Crystal	Symmetry	Case	Theory	Remark	Result	measured
VTaC2	R-3m	(11-20) surface, t_film = 6.2 Å	DFT (PBEsol)	-	work function Φ 4.3 eV	-
MgZnO2	R-3m	-	DFT-LDA	-	unit-cell edge length a 2.968 angstrom; c-axis lattice parameter 14.42 angstrom	-
Fe	-	(001) surface slab, with a thickness of about 9 Å	DFT (PBEsol)	-	DOS near E_F (about ±0.2 eV) 0.885 states/eV per atom; spin polarization around the Fermi energy -32.03 %; largest atomic spin magnetic moment 2.624 μB	-
Ge3Si3N8	P-6	In at the Ge position, site fraction 1/6	DFT (PBEsol)	doubtful: the moment doesn't fit the electron count, so bands are partly filled on this k-mesh	total magnetization of the cell 0.673 μB; largest atomic spin magnetic moment 0.104 μB	-
Zr5CN4	C2/m	(100) surface, 9.3 Å film	DFT (PBEsol)	-	work function Φ 3.7 eV	-
rutile MgF2	P42/mnm	-	DFT-LDA	-	calculated energy gap 6.7 eV	band gap = 12.4 eV (reflectance)
In5AlN6	P3m1	neutral missing N atom (site 5 of 6), pure-element reservoirs, 36-atom supercell	PET-OMat-S (machine-learned potential)	-	defect formation enthalpy ΔH_f 1.0 eV	-
InSbTe3	P-1	neutral Sb-on-In antisite, 30-atom cell, from the pure elements	PBE+D3(BJ)	doubtful: it includes the strain energy of another functional's geometry	defect formation enthalpy ΔH_f 0.5 eV	-
GeSi2N4	P2_1/m	(010) surface, t_film = 7.4 Å	HSE06@PBE	-	calculated energy gap 2.2 eV	-
β-Ge3N4	-	-	HSE06@PBE	-	calculated lowest direct band-gap energy E_dir 3.261 eV	-
LaLuO3	Pnma	(100) surface, 8.8 Å film	DFT-LDA	-	IP 5.7 eV	-
W2MoS6	Cm	-	PBE+D3(BJ)	-	unit-cell edge length a 12.18 angstrom; b lattice parameter 3.156 angstrom; c-axis lattice parameter 9.456 angstrom	-
B4 MgO	-	neutral Mg self-interstitial, 36-atom supercell	DFT (PBEsol)	-	calculated maximum gap around the Fermi energy 3.065 eV; calculated energy gap between occupied and unoccupied states 0.000 eV	undoped MgO (rocksalt, Fm-3m): band gap = 7.5 eV (approximate value)
SnF2	P4_12_12	-	HSE06@PBE	-	calculated energy gap 4.1 eV	-
InGaScAlO6	Cm	-	SCAN	doubtful: it includes the strain energy of another functional's geometry	ΔH_f -2.7 eV atom⁻¹	-
GaNbO4	Cmmm	(010) surface, t_film = 13.4 Å	DFT (PBE)	-	IP 7.3 eV	-
In3GaAlP5	Imm2	-	DFT (PBEsol)	-	CBM effective mass 0.10 m_e	-
NiAl2	C2/m	(100) surface, t_film = 12.6 Å	DFT-LDA	-	work function Φ 4.5 eV	-
ScTaO4	P2_1	-	DFT (PBE)	doubtful: it includes the strain energy of another functional's geometry	ΔH_f -3.2 eV atom⁻¹	-
Co3Ag3Sn2	Pmm2	-	DFT (PBEsol)	-	mean atomic volume 15 Å3/atom	-
Hg4GaVO8	F222	neutral missing Hg atom (site 1 of 2), 28-atom supercell	DFT (PBEsol)	-	average outward displacement of the defect's nearest neighbors 0.054 angstrom; displacement d_max of the most displaced host atom 0.294 angstrom	-
TaRe	Cmmm	neutral Re on the Ta site, 32-atom supercell	DFT-LDA	-	average outward displacement of the defect's nearest neighbors -0.021 angstrom; displacement d_max of the most displaced host atom 0.035 angstrom	-
Mg7ZnO8	Cmmm	neutral missing Mg atom (site 3 of 4), 64-atom supercell	DFT (PBEsol)	-	total magnetization of the cell 1.99 μB; largest atomic spin magnetic moment 0.191 μB	-
Cr2TaNbO8	Imm2	-	DFT (PBEsol)	-	mean atomic volume 11 Å3/atom	-
TiAl	P-6m2	(11-20) surface, t_film = 7.1 Å	DFT (r2SCAN)	-	DOS near E_F (about ±0.2 eV) 0.731 states/eV per atom	-
In4Se3S	P3m1	neutral missing In atom (site 2 of 4), 32-atom supercell	PBE+D3(BJ)	-	average outward displacement of the defect's nearest neighbors -0.755 angstrom; displacement d_max of the most displaced host atom 1.330 angstrom	-
In2GaAlN4	Cm	(010) surface, 5.0 Å film	DFT (PBE)	-	calculated lowest direct band-gap energy E_dir 0.613 eV	-
delta-WN	-	-	PET-MAD-S 1.6 (machine-learned potential)	-	ΔH_f -0.2 eV atom⁻¹	formation enthalpy = -24.5 kJ/mol (δ, WC-type, 298 K)
Si5Ge3	P-43m	-	GFN1-xTB (tight binding)	-	mean atomic volume 23 Å3/atom	-
MgHg3S2O2	P3m1	-	MACE-MPA-0 (machine-learned potential)	-	G_H 13.78 GPa; Young's modulus (Voigt–Reuss–Hill average) 38.23 GPa; elastic tensor component C11 66.65 GPa; elastic tensor component C12 35.92 GPa; elastic tensor component C13 55.74 GPa; elastic tensor component C33 131.4 GPa	-
NiAgAl2	C2/m	-	DFT (PBE)	-	mean atomic volume 15 Å3/atom	-
Ga3AlN4	Cm	-	HSE06@PBE	-	calculated maximum gap around the Fermi energy 3.305 eV; calculated energy gap between occupied and unoccupied states 3.305 eV	Al0.25Ga0.75N (alloy): optical gap = 4.2 eV (film, nanostructure, 10 K, approximate absorption edge, waveguide layer in GaN quantum dot heterostructure, photoluminescence excitation)